DFT results

Pt6Cd3Ag in Pm by PBEsol => bulk modulus B 197 GPa
NbNiCuAl in P-6m2, #187 by PBEsol => lowest q = 0 optical phonon frequency ν_opt (minus sign if imaginary) 124.9 cm^-1, ab-plane electron-phonon resistivity at 300 K 52.73 μΩ-cm, c-axis resistivity due to electron-phonon scattering at 300 K 60.59 μΩ-cm, electron-phonon coupling strength λ 0.301, electronic MFP λe (T = 300 K) 4.799 nm
CdPb2S3 in Immm, #71 by HSE06 => calculated band gap Eg 1.17 eV
PtCuAl2 in P-6m2, #187 by r2SCAN+rVV10 => c-axis resistivity–mean free path product 9.990 10⁻¹⁶ Ω m²
CuAl2AsS2 in I-4m2, #119 by N12 => elastic-constant Debye temperature TD 397.9 K
SiGe in P3m1, at 6 GPa by Tersoff (force field) (remark: without LO-TO splitting) => top zone-centre optical mode 483 cm^-1 [experiment: Si0.5Ge0.5 (diamond-type random alloy, Fd-3m): highest zone-centre phonon 490 cm⁻¹ (film, 300 K, Raman scattering)]
Pd3Ge2 in P-3m1, #164 by HSE06 => mean density of states in a window of roughly ±0.2 eV centred on EF 0.412 states/eV per atom
Ti2Si in Immm, #71, on the lattice of Ti2Ga by rSCAN => mean density of states in a window of roughly ±0.2 eV centred on EF 0.741 states/eV per atom, Fermi-surface average of vF 3.327 10⁵ m/s
RbCsAg3AuP2 in Cm, #8 by PBEsol => hole effective mass (harmonic mean over directions) 0.281 m_0, isotropic shear modulus μ (Hill approximation) 5.07 GPa, VRH Young's modulus 14.45 GPa, Γ-point frequency of the computational cell's topmost phonon branch 427.3 cm^-1, energy of mixing ΔE_mix (reference states: RbCsAu4P2 and RbCsAg4P2, both in space group I-4m2) -2.810 meV/atom, Poisson's ratio (Voigt–Reuss–Hill average) 0.427
Lu2Al2GaN5 in R-3m, -1.2% uniaxial strain along [1-100] by PBE0 => calculated band gap Eg 2.84 eV
Ca2CuN2 in I4/mmm, #139 by r²SCAN => ab-plane electron-phonon resistivity at 300 K 24.69 μΩ-cm, c-axis resistivity due to electron-phonon scattering at 300 K 31.62 μΩ-cm, electron-phonon coupling strength λ 0.173, electronic MFP λe (T = 300 K) 7.899 nm
ScRh2Ni in P4/mmm, #123 by r2SCAN+rVV10 => atomic volume 13.9 Å³/atom
Sn5S3Te2 in C2/m, #12, on the lattice of Pb5S3Te2 by HISS+SOC => calculated minimum vertical band gap 0.443 eV
In3Al2P4Sb in R3m, +4.5% biaxial strain in the (0001) plane, other dimensions held by mBEEF => calculated band gap Eg 0.00 eV
Hf4VRu in P4/mmm, #123 by HSE06 (remark: not the ground state) => magnetization M 0.66 μB/atom
NiPtF6 in R-3, #148, +0.75% biaxial strain in the (10-10) plane by PBEsol => highest spin moment of any atom 1.610 μB, strain energy 0.394 meV/atom, average in-plane normal stress (+ tensile, − compressive) 0.709 GPa
gallium(II) sulfide in Pnnm, #58 by WC => calculated minimum vertical band gap 2.000 eV [experiment: GaS (hexagonal, P63/mmc): smallest direct gap 3.05 eV]
Hg2Zn3S3Te2 in R3m, #160, on the lattice of Cd2Zn3S3Te2 by PET-MAD-S 1.6 (machine-learned potential) => lowest q = 0 optical phonon frequency ν_opt (minus sign if imaginary) 20.05 cm^-1
Al2SnTe in I-42d, #122 by r²SCAN => atomic volume 30.3 Å³/atom
methane in I-43m, #217, at 1 GPa by r2SCAN+D3(BJ) => lowest q = 0 optical phonon frequency ν_opt (minus sign if imaginary) 238.4 cm^-1
ZnGa2SiAs4 in I-42m, #121, -2% biaxial strain in the (100) plane by PET-OMAD-S (machine-learned potential) => lowest q = 0 optical phonon frequency ν_opt (minus sign if imaginary) 69.59 cm^-1
Nb3Pd in Pm-3n by PBEsol => atomic volume 16.9 Å³/atom
Nb3Mn2Pd in P4/mmm, #123 by rSCAN => mean density of states in a window of roughly ±0.4 eV centred on EF 0.614 states/eV per atom
MgMoSe4 in C2/c, #15 by optB88-vdW => mean density of states in a window of roughly ±0.4 eV centred on EF 0.383 states/eV per atom
HfScCu in P4/mmm, #123 by r²SCAN => Drude plasma energy ħω_p averaged over directions 3.545 eV, basal-plane Drude plasma energy ħω_p 3.920 eV, c-axis Drude plasma frequency 2.639 eV, orientation-averaged ρλ product 10.04 10⁻¹⁶ Ω m², in-plane ρλ product 8.434 10⁻¹⁶ Ω m², c-axis resistivity–mean free path product 16.21 10⁻¹⁶ Ω m²
ZrPtPd2 in Cmcm by HSE06 => mean density of states in a window of roughly ±0.2 eV centred on EF 0.210 states/eV per atom
Ga3PAsSb in C222_1, #20 by r²SCAN => electron band mass 0.07 m_0
Mg2HgZn2Se5 in R3m, #160, +3% uniaxial strain along [11-20], other dimensions held by PBEsol => lowest q = 0 optical phonon frequency ν_opt (minus sign if imaginary) 22.09 cm^-1
BaSr3O4 in Pm-3m, #221 by SevenNet-0 (machine-learned potential) => heat of formation -2.67 eV/atom
CuAu-ordered GaAlN2 in P-4m2 by HSE06@PBE => calculated band gap Eg 4.18 eV
GeTiO4 in Pmma, #51, on the lattice of HfTiO4 by r²SCAN => calculated minimum vertical band gap 2.387 eV
In2AlGaSbAs3 in Cm, #8 by HSE06 => crystal density 5.159 g/cc, average nearest-neighbour interatomic distance 2.543 Å, lattice parameter along the a axis 8.503 Å, lattice parameter b 8.462 Å, c lattice constant 7.367 Å, conventional-cell β 125.2 deg